At the r²SCAN-D4//ωB97X-D3(BJ) level, the gas-phase reaction e + ZnH$_{2}$ → ZnH + H⁺ + 2e (remark: not checked against measurements) shows a thermodynamic threshold energy at 0 K of 16.88 eV. At the HSE06-D3(BJ)//r²SCAN+rVV10 level, tricarbonyl(trimethylenemethane)ruthenium adsorbed on a full inhibitor layer of butylphosphonic acid (bound by BuPO3H2 + OH* → PC4H10O3* + H2O; 1.4 per nm²) on amorphous WO3 with 4.1 OH per nm² (a model of tungsten's native oxide) (1.46 nm² cell) (remark: not checked against measurements; one patch of a glass that a learned potential made) shows a molecular adsorption energy (negative if bound) of -0.83 eV. At the r²SCAN+rVV10//rev-vdW-DF2 level, the reaction CH3C* → CH3* + C* on N-terminated ε-TaN(10-11) (remark: the same calculation in rev-vdW-DF2 missed its lab check) shows an E$_{a}$ from the adsorbed reactant of 1.84 eV. According to DFT (r2SCAN), the 24 In atoms in amorphous InGaZnO4 of low density (4.75 g/cm³) (defect-free, quenched sample 6) (remark: such values missed their lab check, which had only other elements; a learned potential made the glass) has a mean absolute ¹¹⁵In quadrupolar coupling constant C_Q over all sites of 219 MHz, an average magnitude of C_Q(¹¹⁵In) for the 3 In atoms bonded to 4 O of 213 MHz, an average magnitude of C_Q(¹¹⁵In) for the 16 In atoms bonded to 5 O of 214 MHz and an average magnitude of C_Q(¹¹⁵In) for the 5 In atoms bonded to 6 O of 241 MHz. According to DFT-PBEsol, tetragonal (P42/nmc) ZrO2 with La on 6.25% of the cation sites and compensating vacancies on 1.56% of the O sites (clamped to the polar phase's (001) plane at 0% biaxial strain, in its own lowest orientation, one quasi-random Zr30La2O63 cell) (remark: not checked against measurements) has a shortest pseudocubic lattice parameter of 5.076 Å, a pseudocubic lattice parameter b$_{pc}$, with a$_{pc}$ ≤ b$_{pc}$ ≤ c$_{pc}$ of 5.103 Å and a longest cell edge in the pseudocubic setting of 5.284 Å. According to a collision-limit estimate on r²SCAN-D4//PBE0-D3(BJ), the gas-phase reaction SiCpH3 → SiH3 + Cp (remark: not checked against measurements) has a maximum possible log10 k∞ at 200 °C, k∞ in s⁻¹ of -10.9, a maximum possible log10 k∞ at 300 °C, k∞ in s⁻¹ of -5.8 and a maximum possible log10 k∞ at 400 °C, k∞ in s⁻¹ of -2.1. According to rev-vdW-DF2, BNi (Cmcm) (remark: not checked against measurements) has an E$_{form}$ of -0.24 eV per atom. As measured, it has a formation enthalpy of -46 kJ/mol (quoted from thermochemical reference data). At the DD-r²SCAN level, the point defect Li$_{Zn}$ in OZn (N↑ − N↓ equivalent to 1 μB at q = 0 and 0 μB at q = -1) (remark: this level is far from its measurements; such values missed their lab check) shows an E$_{em}$^vert (e⁻ capture, initial q = 0) of 1.51 eV and an optical ionization energy (vertical) for hole detrapping from charge 0 of 1.84 eV. According to optB88-vdW//rev-vdW-DF2, Ru(C$_{2}$H$_{4}$) adsorbed on the Ru (10$\bar{1}$1) facet (remark: the same calculation in rev-vdW-DF2 missed its lab check) has a formation energy referenced to solid Ru and gas-phase CH$_{4}$ and H$_{2}$ of 1.56 eV. At the optB88-vdW//rev-vdW-DF2 level, the elementary step SiCH₃* → CH₃* + Si* on the Si-terminated (110) surface of Mo₃Si (remark: the same calculation in rev-vdW-DF2 missed its lab check) shows an E$_{a}$ from the adsorbed reactant of 1.10 eV. At the r²SCAN with semicore states level, an In atom (bonded to 5 O at 2.07 to 2.24 Å) in amorphous In-Ga-Zn oxide (In:Ga:Zn = 1:2:1) (defect-free, quenched sample 2) (remark: such values missed their lab check, which had only other elements; a learned potential made the glass) shows a ¹¹⁵In quadrupolar coupling constant C_Q of 326 MHz. According to DD-r²SCAN, Pd on Ga's site in wurtzite GaN (P63mc) (net spin 3 μB at charge 0 and 2 μB at charge -1) (remark: such barriers missed their lab check, and real ones can be far lower) has a non-radiative electron-capture barrier by Marcus theory, starting from charge state 0 of 0.47 eV, a classical barrier for hole capture at charge state -1 (configuration-coordinate diagram) of 2.03 eV and an activation barrier for capture of a hole at charge -1, Marcus model of 1.61 eV.